When ZnCuSb2 (space group Amm2, #38) is calculated with HISS+SOC, the theoretical electronic band gap is 0.0 eV.
We ran HSE06 on NiAu2Si (space group I4/mmm, #139) and found that its atomic volume is 15 Å^3/atom.
We ran r2SCAN on Al2AsSb (space group R3m, #160) and found that its enthalpy of formation is -0.4 eV per atom.
When ScInSSe (space group R3m) is calculated with SCAN+rVV10, the CBM effective mass is 0.53 m0.
We ran HSE06 on dicobalt nitride (Co2N) (space group Pnnm, #58) and found that its atomic volume is 9 Å^3/atom. Measurements on Co2N (Pnnm) find a volume of 9.52 Å³/atom (diffraction).
When In2Al2Te3S3 (space group Cm) is calculated with PBEsol+D3(BJ), the CBM effective mass is 0.58 m0.
When W2IrRu (space group I4/mmm) is calculated with HSE12s, the θD^el is 425.4 K.
We ran PBEsol on Ba4Li3AgAs4 (space group Imm2, #44) (on the lattice of Ba4Li3AgP4) and found that its lowest optical phonon frequency at Γ (imaginary shown as negative) is 69.13 1/cm.
We ran r2SCAN+D3(BJ) on β-gallium(II) sulfide (started as P63/mmc) and found that its E − E(R-3m) is -4.68 meV atom⁻¹.
When half-Heusler TiRhSb is calculated with PBEsol, the lowest optical phonon frequency at Γ (imaginary shown as negative) is 208.7 1/cm, the direction-averaged optical dielectric constant is 18.77, the Tr(κL)/3 at 300 K is 22.28 W/(m·K), the directionally averaged lattice thermal conductivity at 300 K without isotope scattering is 22.63 W/(m·K), the orientationally averaged refractive index in the long-wavelength limit is 4.333 and the linear birefringence (e-ray index minus o-ray index) is 0.000.
When Cd3Mn2SeTe4 (space group I-4m2) is calculated with r2SCAN+rVV10 (remark: not the ground state), the net spin moment is 1.0 μB per atom.
When CsNaPdO2 (space group C2/m, #12) is calculated with r2SCAN, the theoretical electronic band gap is 1.3 eV.